ZrTe2 (zirconium ditelluride) (P-3m1) by PBE+D3(BJ) => enthalpy of formation -0.9 eV/atom [lab value: formation enthalpy -294.1 kJ/mol (powder, 298.15 K, fluorine combustion calorimetry)]
W2S3Se (P3m1), under 1.5 GPa pressure by r2SCAN => theoretical minimum direct band gap 1.604 eV
Cs2ZnSnI6 (P4/m) by PET-OMat-S (machine-learned potential) => enthalpy of formation -1.0 eV/atom
Ge3N4 (germanium nitride) (I-43d) by PBEsol => V/N 11 Å³ per atom
TiSi (titanium monosilicide) (Cmmm) by r2SCAN (remark: without LO-TO splitting) => highest phonon wavenumber at q = 0 (without LO–TO splitting) 367 cm⁻¹
Ge3Si3N8 (Pm) by PBE => enthalpy of formation -0.5 eV/atom
SrCaFeNbO6 (F-43m) by PBE (remark: not the ground state) => V/N 13 Å³ per atom
Ge3SiO8 (P2/m), under biaxial strain of +2.4% in the (010) plane, other dimensions fixed by PBEsol => me* 0.25 m_0
HfNbO4 (P-4m2) by PBE => V/N 11 Å³ per atom
Al2B3P5 (R3m) by LDA => theoretical bandgap 0.2 eV
TiGe (F-43m) by PBEsol (remark: without LO-TO splitting) => highest phonon wavenumber at q = 0 (without LO–TO splitting) 254 cm⁻¹
Ca3BiTaO7 (I4mm), under 1 GPa pressure by PBE+D3(BJ) => length of lattice vector a 3.854 Å, cell parameter along the c axis 25.50 Å, mass per unit volume 5.454 g/cm^3, average nearest-neighbour interatomic distance 2.099 Å, shortest center-to-vertex distance in the Ta coordination polyhedron 1.924 Å, largest Ta–ligand distance in the first coordination shell 2.074 Å